DFT results

Crystal	Symmetry	Case	Theory	Remark	Mean electron effective mass [m_e]	experimental value
cubic perovskite CsHgF3	Pm-3m	-	WC	-	0.34	-
AlGa2As2Sb	I-4m2, #119	-	PBE	-	0.04	-
c-BP	-	-	PBEsol	-	0.31	electron mass = 0.67 m_e (zincblende, 300 K)
TiSi3C4	P-4m2, #115	-1% biaxial strain in the (001) plane	r2SCAN	doubtful	0.86	-
BaMg2Sb2	P-3m1	at 3 GPa	AM05	-	0.31	-
zincblende AlP	-	+1% uniaxial strain along [001]	PBEsol	-	0.32	-
wurtzite ZnS	P63mc	at 2.5 GPa	LDA	-	0.18	ZnS (P63mc) at ambient pressure: electron mass = 0.28 m_e (experimental value quoted from Madelung's 1992 compilation)
omeiite (OsAs2)	Pnnm	-	GLLB-SC	doubtful	0.67	-
rock-salt BaS	Fm-3m	+1% biaxial strain in the (001) plane, other dimensions held	PBE+D3(BJ)+SOC	doubtful	0.44	-
CaMg2Sb2	P-3m1	at 2 GPa	PBEsol	-	0.29	-
LuVS4	I41/amd	-	PBE	-	0.54	-
perovskite MgKH3	-	-	PBE	-	0.36	-
Al2GaN3	I4/mmm, #139	-2.25% biaxial strain in the (100) plane, other dimensions held	r2SCAN	-	0.51	-
zinc-blende ZnSe	F-43m	-	PBE	-	0.09	electron mass = 0.13 m_e
CdBaF4	P4/mmm, #123	-	GLLB-SC	-	0.65	-
BaSr2Al3Si3H3	R3	-	LDA	-	0.25	-